Relaxed structures from a DFT study of Au on Ce's site in CeO2 (Fm-3m)

They can include metastable forms and reference structures, such as a clean host or a free molecule. Learned potentials proposed many of the starting structures, and made any amorphous part.

A periodic cell (AuCe19O40, net moment 1 μB), relaxed in DD-RSH-CAM:
60
Lattice="-2.7188 5.4377 8.1565 8.1565 5.4377 2.7188 -8.1565 5.4377 -2.7188" pbc="T T T"
O -4.195 4.065 -1.351
O -6.713 6.918 -1.369
O -4.06 6.781 -1.338
Au 0.001 0.002 0
Ce -2.7 2.672 0.014
Ce 0.001 5.438 0.001
Ce -5.456 5.453 -0.009
Ce -2.757 8.105 0.036
O -1.353 6.621 1.313
O -4.192 9.518 1.329
O 1.093 9.699 1.288
O -1.361 3.907 1.395
O -4.045 4.057 1.35
O 1.355 4.16 1.381
O -6.791 6.793 1.361
O -4.1 6.775 1.4
O 1.405 6.908 1.351
O -1.64 9.192 1.613
Ce 0.027 2.711 2.734
Ce -2.724 5.405 2.728
Ce 2.715 5.417 2.722
Ce -5.458 8.165 2.738
Ce -0.053 8.164 2.71
Ce -2.715 10.8 2.726
O 6.942 6.5 4.001
O -1.385 6.789 3.978
O 1.39 9.508 4.011
O -1.347 12.236 4.024
O -1.37 4.079 4.134
O 1.33 4.06 4.069
O -4.107 6.806 4.147
O 1.38 6.783 4.097
O 4.148 6.794 4.09
O -6.865 9.521 4.068
O -4.098 9.532 4.06
O -4.047 12.255 4.089
O -1.331 9.525 4.179
O -9.659 9.815 4.156
Ce -0.002 5.514 5.432
Ce 2.741 8.149 5.42
Ce -2.664 8.151 5.448
Ce -5.432 10.898 5.436
Ce 0.007 10.909 5.43
Ce -2.743 13.603 5.423
O -1.076 7.123 6.545
O 1.475 6.797 6.829
O -4.122 9.407 6.807
O 1.384 9.54 6.758
O 4.074 9.522 6.797
O -1.364 9.694 6.845
O -4.072 12.155 6.777
O 1.328 12.258 6.808
O -1.356 12.407 6.763
O -3.811 6.616 6.869
Ce 0.039 8.209 8.122
Ce -0.017 13.643 8.144
Ce 2.738 10.862 8.167
O 3.996 9.398 9.528
O 1.344 9.534 9.496
O 1.478 12.249 9.508

A periodic cell (AuCe19O40, charge -1), relaxed in DD-RSH-CAM:
60
Lattice="-2.7188 5.4377 8.1565 8.1565 5.4377 2.7188 -8.1565 5.4377 -2.7188" pbc="T T T"
O -6.642 6.949 -1.201
Ce -2.786 2.812 -0.007
Ce -5.502 5.438 -0.029
Ce -2.787 8.064 -0.007
O -4.092 4.071 1.349
O -1.393 4.08 1.339
O -4.092 6.804 1.349
O -1.392 6.798 1.338
O 1.331 4.114 1.354
O 4.059 4.074 1.369
O -6.816 6.792 1.415
O 1.331 6.761 1.354
O 4.06 6.804 1.369
O -4.092 9.512 1.375
O -1.375 9.495 1.389
O 1.515 9.363 1.518
Ce 0.071 2.722 2.706
Ce -2.712 5.438 2.725
Ce 2.726 5.438 2.707
Au 6.976 5.439 2.721
Ce -5.441 8.163 2.728
Ce 0.07 8.153 2.706
Ce -2.779 10.876 2.799
O -9.345 9.372 3.921
O -1.375 4.092 4.029
O -1.375 6.784 4.028
O 1.37 4.062 4.065
O -4.103 6.797 4.073
O 1.37 6.814 4.065
O 4.064 6.801 4.094
O 6.782 6.824 4.105
O -6.726 9.52 4.087
O -4.048 9.528 4.073
O -1.361 9.514 4.089
O 1.339 9.521 4.134
O -4.046 12.225 4.073
O -1.36 12.237 4.089
Ce -2.633 8.136 5.447
Ce 2.716 8.151 5.447
Ce -5.413 10.876 5.437
Ce -0.015 10.876 5.441
Ce -2.633 13.616 5.447
Ce -0.02 5.438 5.467
O -1.187 6.942 6.639
O -4.094 6.816 6.769
O 1.43 6.792 6.806
O -6.752 9.537 6.791
O -4.079 9.506 6.794
O -1.376 9.546 6.806
O 1.35 9.529 6.805
O 4.053 9.517 6.794
O -6.752 12.215 6.791
O -4.08 12.245 6.795
O -1.376 12.207 6.805
O 1.35 12.222 6.806
Ce 2.643 10.876 8.076
Ce -0.042 8.117 8.159
Ce -2.734 10.876 8.15
Ce -0.042 13.635 8.159
O 4.062 9.497 9.491

A periodic cell (AuCe19O40, charge -2, net moment 1 μB), relaxed in DD-RSH-CAM with forces of up to 0.15 eV/Å left:
60
Lattice="-2.7188 5.4377 8.1565 8.1565 5.4377 2.7188 -8.1565 5.4377 -2.7188" pbc="T T T"
O -6.658 6.934 -1.212
Ce -2.76 2.78 -0.012
Ce -5.492 5.44 -0.041
Ce -0.015 5.44 -0.001
Ce -2.76 8.1 -0.012
O -4.094 4.068 1.324
O -1.388 4.105 1.328
O -4.093 6.811 1.325
O -1.388 6.777 1.327
O 1.322 4.107 1.366
O 4.034 4.079 1.378
O -6.813 6.79 1.415
O 1.322 6.772 1.366
O 4.035 6.802 1.378
O -4.111 9.522 1.369
O -1.428 9.409 1.481
O 1.499 9.382 1.507
Ce 0.037 2.718 2.713
Ce -2.724 5.44 2.7
Ce 2.709 5.44 2.715
Au 7.107 5.44 2.72
Ce -5.445 8.162 2.719
Ce 0.036 8.162 2.713
Ce -2.745 10.878 2.779
O -9.364 9.388 3.932
O -1.387 4.091 4.022
O -4.104 6.79 4.025
O -1.387 6.788 4.022
O 1.352 4.07 4.081
O 1.352 6.81 4.081
O 4.045 6.794 4.089
O -6.734 9.526 4.083
O -4.046 9.523 4.067
O -1.351 9.527 4.132
O 1.343 9.528 4.134
O -4.045 12.234 4.067
O -1.35 12.227 4.132
O 6.728 6.912 4.198
Ce -2.663 8.139 5.449
Ce 2.712 8.155 5.438
Ce -5.41 10.877 5.433
Ce -0.034 5.44 5.469
Ce -0.013 10.877 5.462
Ce -2.663 13.617 5.45
O -1.207 6.931 6.65
O -4.148 6.903 6.672
O 4.053 9.529 6.745
O 1.423 6.791 6.802
O -6.746 9.534 6.779
O -4.072 9.534 6.795
O -1.372 9.539 6.825
O 1.353 9.523 6.821
O -6.745 12.223 6.779
O -4.072 12.22 6.795
O -1.372 12.216 6.825
O 1.352 12.231 6.822
Ce 2.668 10.878 8.103
Ce -0.046 8.113 8.165
Ce -0.047 13.643 8.164
O 4.008 9.413 9.392

A periodic cell (AuCe19O40, charge -3), relaxed in DD-RSH-CAM:
60
Lattice="-2.7188 5.4377 8.1565 8.1565 5.4377 2.7188 -8.1565 5.4377 -2.7188" pbc="T T T"
Au -8.138 5.425 -2.713
O -6.639 6.925 -1.21
Ce -2.692 2.692 -0.007
Ce -5.444 5.427 -0.01
Ce 0.012 5.428 0.003
Ce -2.694 8.161 -0.009
O -4.073 4.066 1.335
O -1.357 4.09 1.326
O -4.075 6.793 1.334
O -1.355 6.764 1.327
O 1.336 4.096 1.372
O 4.037 4.077 1.385
O -6.79 6.776 1.423
O 1.337 6.77 1.373
O 4.039 6.774 1.385
O -4.127 9.516 1.357
O -1.495 9.374 1.507
O 1.511 9.382 1.502
Ce -0.001 2.696 2.709
Ce -2.703 5.428 2.693
Ce 2.702 5.427 2.719
Ce -5.426 8.147 2.722
Ce 0.001 8.165 2.708
Ce -2.694 10.865 2.705
O -9.358 9.371 3.934
O -1.371 4.082 4.027
O -4.062 6.779 4.022
O -1.369 6.779 4.029
O 1.342 4.062 4.09
O 1.343 6.79 4.089
O 4.029 6.781 4.078
O -6.724 9.517 4.086
O -4.037 9.5 4.074
O -1.324 9.52 4.135
O 1.368 9.511 4.141
O -4.039 12.228 4.074
O -1.326 12.217 4.135
O 6.665 6.916 4.227
Ce 2.731 8.148 5.442
Ce -5.398 10.865 5.444
Ce -0.001 5.429 5.457
Ce -2.694 8.13 5.456
Ce 0.008 10.867 5.47
Ce -2.696 13.599 5.455
O -4.208 6.917 6.659
O -1.204 6.914 6.658
O 4.096 9.513 6.741
O 1.431 6.783 6.805
O -6.735 9.514 6.78
O -4.032 9.529 6.791
O -1.339 9.525 6.837
O 1.379 9.505 6.827
O -6.732 12.21 6.778
O -4.03 12.203 6.791
O -1.338 12.199 6.837
O 1.379 12.233 6.83
Ce -0.001 8.132 8.171
Ce 2.749 10.867 8.174
Ce -0.002 13.6 8.172
O 3.945 9.376 9.376

A periodic cell (AuCe19O40, charge -2, net moment 1 μB), relaxed in DD-RSH-CAM with forces of up to 0.14 eV/Å left:
60
Lattice="-2.7188 5.4377 8.1565 8.1565 5.4377 2.7188 -8.1565 5.4377 -2.7188" pbc="T T T"
O -4.131 4.076 -1.362
O -6.642 6.994 -1.217
Ce -2.692 2.672 0.037
Ce -5.46 5.466 -0.032
Ce -2.711 8.151 -0.002
O -4.051 4.054 1.344
O -1.352 4.103 1.326
O -1.341 6.775 1.325
O 1.273 9.638 1.268
O 4.038 4.079 1.367
O 1.34 4.177 1.375
O -6.794 6.779 1.415
O -4.083 6.785 1.371
O 1.392 6.891 1.376
O -4.136 9.512 1.352
O -1.516 9.396 1.488
Ce -0.001 2.72 2.721
Ce -2.709 5.416 2.703
Ce 2.716 5.441 2.723
Ce -5.43 8.153 2.733
Ce -0.029 8.192 2.687
Ce -2.709 10.861 2.723
O -9.362 9.372 3.904
O -1.374 4.087 4.009
O -1.372 6.792 4.022
O 1.387 9.507 4.029
O 1.347 4.069 4.091
O -4.085 6.789 4.131
O 1.343 6.793 4.085
O 4.027 6.78 4.076
O -6.723 9.521 4.086
O -4.035 9.502 4.075
O -1.322 9.51 4.14
O -4.046 12.227 4.07
O -1.328 12.216 4.15
O 6.669 6.92 4.254
Ce 0.012 5.435 5.436
Ce 2.733 8.145 5.429
Au -10.866 10.871 5.438
Ce -5.413 10.855 5.437
Ce -2.698 13.58 5.441
Ce -2.666 8.106 5.471
Ce 0.01 10.886 5.459
O -1.185 6.894 6.678
O 4.093 9.517 6.749
O 1.437 6.788 6.808
O -4.09 9.409 6.784
O -1.356 9.517 6.835
O 1.384 9.515 6.787
O -4.038 12.125 6.785
O -6.734 12.214 6.79
O -1.347 12.19 6.834
O 1.355 12.245 6.82
O -3.971 6.666 6.89
Ce -0.005 13.625 8.125
Ce 0.012 8.144 8.163
Ce 2.761 10.833 8.194
Ce -2.708 10.867 8.158
O 3.948 9.308 9.384
O 1.432 12.219 9.527

A periodic cell (AuCe19O40, charge -2, net moment 1 μB), relaxed in HSE06:
60
Lattice="-2.7188 5.4377 8.1565 8.1565 5.4377 2.7188 -8.1565 5.4377 -2.7188" pbc="T T T"
O -6.742 6.893 -1.242
Ce -2.675 2.676 -0.008
Ce -2.675 8.195 -0.008
Ce -5.388 5.435 0.057
O -4.07 4.079 1.34
O -1.346 4.099 1.335
O -4.071 6.792 1.341
O -1.346 6.772 1.334
O 1.357 4.091 1.362
O 4.035 4.091 1.376
O -6.772 6.786 1.408
O 1.357 6.78 1.362
O 4.035 6.779 1.375
O -4.138 9.52 1.351
O -1.504 9.389 1.498
O 1.415 9.416 1.477
Ce -0.055 2.702 2.713
Ce -2.706 5.435 2.697
Ce 2.696 5.435 2.723
Ce -5.431 8.16 2.718
Ce -0.055 8.168 2.713
Ce -2.689 10.873 2.687
O -1.367 4.087 4.034
O -4.06 6.788 4.021
O -1.366 6.785 4.034
O -9.462 9.407 3.967
O 1.329 4.078 4.087
O 1.33 6.791 4.087
O 4.019 6.788 4.07
O -6.77 9.516 4.069
O -4.077 9.505 4.073
O -1.337 9.523 4.133
O 1.384 9.522 4.127
O -4.076 12.24 4.072
O -1.337 12.223 4.133
O 6.653 6.919 4.216
Ce 0.029 5.435 5.381
Ce 2.725 8.148 5.437
Ce -2.756 8.155 5.44
Au -9.793 10.873 5.437
Ce -5.434 10.873 5.44
Ce -2.757 13.591 5.44
Ce 0.006 10.873 5.455
O -4.209 6.924 6.657
O -1.306 6.898 6.684
O 4.095 9.52 6.74
O 1.386 6.794 6.789
O -6.761 9.51 6.783
O -4.045 9.543 6.789
O -1.328 9.533 6.828
O 1.379 9.504 6.826
O -6.762 12.236 6.783
O -4.046 12.204 6.789
O -1.327 12.21 6.827
O 1.379 12.242 6.827
Ce 0.043 8.214 8.168
Ce -2.706 10.873 8.157
Ce 2.775 10.873 8.192
Ce 0.043 13.532 8.168
O 3.948 9.386 9.377

A periodic cell (AuCe19O40, charge -2, net moment 1 μB), relaxed in DD-RSH-CAM:
60
Lattice="-2.7188 5.4377 8.1565 8.1565 5.4377 2.7188 -8.1565 5.4377 -2.7188" pbc="T T T"
O -6.728 6.9 -1.235
Ce -2.673 2.675 -0.008
Ce -2.673 8.195 -0.009
Ce -5.39 5.436 0.062
O -4.069 4.083 1.339
O -1.346 4.098 1.332
O -4.07 6.789 1.34
O -1.346 6.771 1.331
O 1.353 4.091 1.364
O 4.035 4.093 1.375
O -6.774 6.788 1.412
O 1.353 6.781 1.364
O 4.035 6.777 1.375
O -4.142 9.52 1.35
O -1.512 9.382 1.504
O 1.428 9.41 1.484
Ce -0.059 2.698 2.708
Ce -2.701 5.436 2.7
Ce 2.697 5.435 2.718
Ce -5.432 8.16 2.717
Ce -0.06 8.172 2.708
Ce -2.689 10.873 2.68
O -1.366 4.086 4.032
O -4.06 6.79 4.019
O -1.366 6.786 4.032
O -9.448 9.4 3.96
O 1.327 4.082 4.085
O 1.328 6.787 4.085
O 4.014 6.79 4.07
O -6.766 9.515 4.069
O -4.073 9.506 4.076
O -1.337 9.526 4.131
O 1.382 9.519 4.131
O -4.073 12.239 4.075
O -1.336 12.221 4.13
O 6.645 6.926 4.222
Ce 0.031 5.435 5.382
Ce 2.724 8.148 5.436
Ce -2.757 8.155 5.445
Au -9.822 10.873 5.438
Ce -5.436 10.873 5.443
Ce -2.758 13.591 5.445
Ce 0.003 10.873 5.452
O -4.217 6.932 6.652
O -1.292 6.905 6.677
O 4.096 9.518 6.738
O 1.39 6.795 6.788
O -6.761 9.512 6.783
O -4.042 9.544 6.79
O -1.328 9.534 6.828
O 1.376 9.505 6.83
O -6.761 12.233 6.783
O -4.042 12.203 6.79
O -1.328 12.209 6.828
O 1.376 12.241 6.831
Ce 0.043 8.218 8.17
Ce -2.7 10.873 8.156
Ce 2.784 10.873 8.192
Ce 0.043 13.528 8.17
O 3.94 9.378 9.371

A periodic cell (AuCe19O40, atomic moments summing to 0.9 μB), relaxed in r2SCAN:
60
Lattice="-2.7188 5.4377 8.1565 8.1565 5.4377 2.7188 -8.1565 5.4377 -2.7188" pbc="T T T"
O -7.055 6.728 -1.523
O -4.162 4.082 -1.325
O -4.191 6.81 -1.338
Ce -5.474 5.444 -0.036
Ce -2.708 8.179 0.031
Ce -2.736 2.734 0.059
O 1.205 9.587 1.098
O -1.338 4.181 1.311
O -6.766 6.798 1.271
O -1.348 6.858 1.347
O -4.102 9.509 1.345
O 1.414 4.05 1.36
O -4.08 4.09 1.403
O -4.06 6.802 1.386
O 1.395 6.826 1.381
O -1.426 9.582 1.421
Ce -0.053 2.728 2.705
Ce 2.721 5.445 2.712
Ce -2.727 5.454 2.727
Ce -5.426 8.163 2.713
Ce -0.024 8.17 2.697
Ce -2.744 10.907 2.75
O -9.254 9.281 3.828
O -1.4 4.092 3.98
O -1.379 6.809 4.045
O 1.374 9.512 3.975
O 1.353 4.075 4.079
O 1.324 6.801 4.077
O 3.972 6.792 4.05
O -6.689 9.523 4.104
O -4.043 9.513 4.076
O -1.338 9.506 4.108
O -4.071 12.242 4.075
O -4.091 6.803 4.177
O -1.316 12.223 4.175
O 6.537 7.034 4.327
Ce 0.025 5.409 5.404
Ce 2.709 8.152 5.439
Ce -5.435 10.871 5.443
Ce 0.012 10.86 5.426
Ce -2.664 13.586 5.45
Ce -2.694 8.144 5.456
O -1.292 6.733 6.733
O 1.386 6.804 6.809
O -4.114 9.488 6.774
O -1.369 9.456 6.806
O 1.345 9.513 6.768
O -1.378 12.133 6.843
O 1.363 12.225 6.751
O -4.132 12.266 6.795
O 4.049 9.518 6.882
O -3.922 6.729 7.057
Ce -0.008 8.135 8.121
Ce 0.018 13.581 8.097
Au -2.719 5.439 8.155
Ce -2.719 10.877 8.154
Ce 2.758 10.87 8.19
O 1.474 9.505 9.49
O 1.446 12.233 9.478
O 4.338 9.586 9.677

A periodic cell (AuCe19O40, charge -2, atomic moments summing to 0.9 μB), relaxed in r2SCAN:
60
Lattice="-2.7188 5.4377 8.1565 8.1565 5.4377 2.7188 -8.1565 5.4377 -2.7188" pbc="T T T"
O -6.792 6.841 -1.304
Ce -2.674 2.674 -0.002
Ce -2.674 8.197 -0.002
Ce -5.378 5.435 0.064
O -1.342 4.1 1.348
O -1.342 6.77 1.348
O -4.058 4.074 1.355
O 1.362 4.075 1.364
O 4.055 4.097 1.371
O -6.775 6.792 1.375
O -4.058 6.797 1.355
O 1.362 6.795 1.365
O 4.055 6.774 1.371
O -4.125 9.521 1.35
O 1.366 9.468 1.415
O -1.479 9.404 1.481
Ce -0.058 2.701 2.718
Ce -2.704 5.435 2.71
Ce 2.708 5.436 2.719
Ce -5.43 8.159 2.712
Ce -0.059 8.169 2.717
Ce -2.691 10.874 2.685
O -4.057 6.792 4.03
O -9.513 9.459 4.028
O -1.362 4.079 4.065
O 1.341 4.075 4.077
O -1.361 6.793 4.066
O 1.341 6.795 4.076
O 4.032 6.787 4.07
O -6.79 9.512 4.068
O -4.088 9.511 4.075
O -1.347 9.524 4.125
O 1.381 9.517 4.093
O -4.087 12.235 4.075
O -1.346 12.222 4.125
O 6.677 6.904 4.199
Ce 0.037 5.435 5.377
Ce 2.726 8.15 5.431
Ce -2.766 8.161 5.441
Au -9.739 10.873 5.438
Ce -5.442 10.873 5.441
Ce 0.008 10.873 5.443
Ce -2.766 13.586 5.441
O -1.357 6.845 6.744
O -4.182 6.912 6.677
O 4.1 9.517 6.75
O 1.367 6.798 6.787
O -6.779 9.506 6.792
O -4.057 9.546 6.796
O -1.331 9.52 6.815
O 1.386 9.514 6.807
O -6.78 12.24 6.791
O -4.057 12.201 6.796
O -1.331 12.223 6.814
O 1.387 12.233 6.807
Ce 0.051 8.223 8.164
Ce -2.704 10.873 8.159
Ce 2.785 10.873 8.189
Ce 0.052 13.523 8.164
O 3.975 9.396 9.396
